LuScTe$_2$ (R$\bar{3}$m) was studied in GGA-PBEsol, where its formation energy equals -1.13 eV/atom.

Within GGA-PBEsol, Hf$_2$Zr$_3$N$_5$ (R$\bar{3}$m) is found to have a formation energy of -1.98 eV/atom.

Within r²SCAN+rVV10, In$_2$CrF$_4$ (I4/mmm) is found to have a formation energy of -2.12 eV/atom.

Within PET-OMat-S (machine-learned potential), rock salt ScP (Fm$\bar{3}$m) is found to have a formation energy of -1.50 eV/atom. Measurements on it find a formation enthalpy of -343 kJ/mol (298 K, Knudsen effusion at 1767-2209 K).

Within optB88-vdW, Mo$_2$Sn$_2$S$_7$Se (P3m1) (remark: doubtful: it includes the strain energy of another functional's geometry) is found to have a formation energy of -0.49 eV/atom.

MgMn$_5$Ir$_2$ (Amm2) was studied in LAK (remark: doubtful: it includes the strain energy of another functional's geometry), where its formation energy equals -0.04 eV/atom.

CoPdGeSi (Pmn2$_1$) was studied in SevenNet-0 (machine-learned potential) (remark: doubtful: it relaxed to a cell whose proportions differ from the given one's by over 8%), where its formation energy equals -0.42 eV/atom.

Within MACE-MPA-0 (machine-learned potential), pyrite-type SiP$_2$ (Pa$\bar{3}$) is found to have a formation energy of -0.13 eV/atom.

Ga$_2$AlAs$_2$Sb (P3m1) was studied in TPSS, where its formation energy equals -0.27 eV/atom.

La$_2$CoCuSb$_4$ (P$\bar{4}$m2) was studied in GGA-PBE, where its formation energy equals -0.67 eV/atom.

Ti6MgAlC2 (P4/mmm) was studied in GGA-PBEsol, where its formation energy equals -0.52 eV/atom.

Mn$_2$ZrTiO$_6$ (R3) was studied in LAK (remark: doubtful: it includes the strain energy of another functional's geometry), where its formation energy equals -2.93 eV/atom.

Co$_2$RuSi (Fm$\bar{3}$m) was studied in GGA-PBE, where its formation energy equals -0.05 eV/atom.

HfSi$_2$O$_6$ (C222) was studied in GGA-PBE, where its formation energy equals -2.98 eV/atom.

Within GGA-PBE, Ba6GaN5 (P63/mcm) is found to have a formation energy of -0.43 eV/atom.

WCrN2 (P3m1) was studied in PET-OMat-S (machine-learned potential) (remark: doubtful: it relaxed to a cell whose proportions differ from the given one's by over 8%), where its formation energy equals -0.36 eV/atom.

Within GGA-PBEsol, Ag$_3$Cl$_2$Br (Immm) (remark: doubtful: it includes the strain energy of another functional's geometry) is found to have a formation energy of -0.38 eV/atom.

Within PBE+U, K$_2$Mn$_2$O$_3$ (P2$_1$/c) is found to have a formation energy of -1.77 eV/atom.

Within GGA-PBE, HfRu$_2$IrO$_8$ (Pmmm) is found to have a formation energy of -1.51 eV/atom.

Within MACE-MPA-0 (machine-learned potential), BaPbZr$_2$O$_6$ (P4/mmm) is found to have a formation energy of -2.96 eV/atom.

vacancy-ordered double perovskite Cs$_2$WCl$_6$ was studied in r²SCAN, where its formation energy equals -1.60 eV/atom. Experimentally, it has a formation enthalpy of -1446 kJ/mol (298 K, combustion calorimetry).

Within LDA, tetragonal Sr$_2$MgWO$_6$ (remark: doubtful: it includes the strain energy of another functional's geometry) is found to have a formation energy of -3.14 eV/atom.

Within r²SCAN, B$_2$NP (R3m) is found to have a formation energy of -0.34 eV/atom.

Ga4Cl7 (R-3m) was studied in LDA (remark: doubtful: it includes the strain energy of another functional's geometry), where its formation energy equals -1.05 eV/atom.

Within GGA-PBE, Hg5Se2Te3 (R3m) is found to have a formation energy of -0.15 eV/atom.

Ca2TeSe (P4/mmm) was studied in MACE-MPA-0 (machine-learned potential), where its formation energy equals -1.83 eV/atom.

MgZn$_2$O$_3$ (P3m1) was studied in GGA-PBEsol, where its formation energy equals -1.90 eV/atom.

Within r²SCAN, CrFeBAs (Pmn2$_1$) (remark: doubtful: it includes the strain energy of another functional's geometry) is found to have a formation energy of 0.17 eV/atom.

Within revPBE, NbW$_2$ (P$\bar{3}$m1) is found to have a formation energy of 0.38 eV/atom.

SrSnO3 (P63mc) was studied in PBEsol+D3(BJ) (remark: doubtful: it includes the strain energy of another functional's geometry), where its formation energy equals -2.15 eV/atom.

Within AM05, BaCuHfO4 (I4mm) is found to have a formation energy of -2.36 eV/atom.

CaSnZr$_2$O$_6$ (Pmm2) was studied in MACE-MPA-0 (machine-learned potential) (remark: doubtful: it relaxed to a cell whose proportions differ from the given one's by over 8%), where its formation energy equals -2.94 eV/atom.